| compound | symmetry | system | method | volume [Å³/atom] | observed |
|---|---|---|---|---|---|
| ZnHf | Pm3̄m | - | optB88-vdW | 18.0 | - |
| Pb₂Pd₅V₃ | R3̄m | - | GGA-PBE | 17.1 | - |
| WVC2 | Pmm2 | - | vdW-DF-C09 | 9.8 | - |
| B1 zirconium nitride | - | +1.6% (001) biaxial strain | WC | 12.2 | unstrained ZrN (Fm-3m): volume = 11.99 Å³/atom (diffraction) |